Simulation summary

DFT-HSE06 predicts that kesterite-type Li2CuPS4 has a calculated electronic band gap of 3.4 eV.
DFT (LDA) predicts that BaCa2I4Br2 in C2 has a calculated electronic band gap of 3.8 eV.
Experiment gives unstrained GeO2 (rutile, P42/mnm) a band gap of 4.68 eV (10 K, optical absorption). DFT-HSE06 predicts that rutile germanium dioxide in P4_2/mnm (+1.5% shear, axes [001] and [110]) has a calculated electronic band gap of 3.8 eV.
DFT-HSE06 predicts that LiNO2 in Imm2 has a calculated electronic band gap of 4.1 eV.
DFT-HSE06 gives Sc4AlGaN2 in P-6m2 a calculated electronic band gap of 0.0 eV.
DFT-HSE06 predicts that KNa2P in Pmmn (+1.5% (001) biaxial strain) has a calculated electronic band gap of 0.9 eV.
Measurements on InN (phase not stated) find a band gap of 0.7 eV (298 K, low doping, approximate). DFT-HSE06 gives B1 indium nitride a calculated electronic band gap of 1.1 eV.
MS-PBEl gives ZnNbF6 in P312 (remark: doubtful: a missing or small moment may come from starting with too little spin, or none) a calculated electronic band gap of 0.0 eV.
DFT-r2SCAN gives Mg2HgZn3Te6 in P3m1 (at the lattice parameters of Cd2HgZn3Te6) a calculated electronic band gap of 1.0 eV.
DFT-PBEsol gives SnGeSSe in Pmmn (pressure: 1 GPa) a calculated electronic band gap of 0.0 eV.
DFT-PBEsol gives TiZrSn2As2 in P4mm (on the lattice of TiZrSn2Sb2) a calculated electronic band gap of 0.0 eV.
evGW0@r²SCAN gives RbKAu2C4 in I4/mmm a calculated electronic band gap of 3.7 eV.
LC-ωPBE predicts that Cs2ThBr6 in P-3m1 has a calculated electronic band gap of 10.6 eV.
LDA (VWN) gives NiPd4Al5 in P4/mmm a calculated electronic band gap of 0.0 eV.
GW (G₀W₀@r²SCAN) gives magnesium cyanamide (MgCN2) in R-3m (+0.75% shear, axes [11-20] and [1-100]) a calculated electronic band gap of 6.5 eV.
DFT (LDA) predicts that NbOCl2Br in C2/m (pressure: 2 GPa) has a calculated electronic band gap of 2.1 eV.
DFT-HSE06 gives Al3Zn5P4 in Cm a calculated electronic band gap of 0.0 eV.
DFT-HSE06 gives NaCaP in P4/nmm a calculated electronic band gap of 2.0 eV.
rVV10 gives TaNbCSe2 in P3m1 a calculated electronic band gap of 0.0 eV.
AM05 predicts that MgAg2SiSe2S2 in Pc has a calculated electronic band gap of 1.3 eV.
MS0 predicts that Mg4S2SeTe in Cm has a calculated electronic band gap of 1.5 eV.
PBEsol+DMFT predicts that HfRhPtSi in I-4m2 has a calculated electronic band gap of 0.0 eV.
DFT-PBEsol predicts that WTaAl6 in C2/m has a calculated electronic band gap of 0.0 eV.
HSEsol gives SnGe3 in R3m (+1.5% (0001) biaxial strain) a calculated electronic band gap of 0.0 eV.
HISS predicts that Sc2H2IBr3 in P3m1 has a calculated electronic band gap of 3.4 eV.
LDA (VWN) gives In2GaN3 in P-3m1 a calculated electronic band gap of 0.3 eV.
HSE12 predicts that Pt2Pd2Mg in Immm has a calculated electronic band gap of 0.0 eV.
DFT-r2SCAN gives TaNbN2 in P31m a calculated electronic band gap of 0.0 eV.
DFT-HSE06 gives Rb2Au2Se3S in Amm2 a calculated electronic band gap of 1.9 eV.
DFT-HSE06 predicts that LaPdZnGa2 in I-4m2 has a calculated electronic band gap of 0.0 eV.
DFT-HSE06 predicts that ZrCu3S4 in I-42m has a calculated electronic band gap of 0.0 eV.
DD-PBE0 predicts that SrH2 in Pnma (on the lattice of CaH2) has a calculated electronic band gap of 4.6 eV.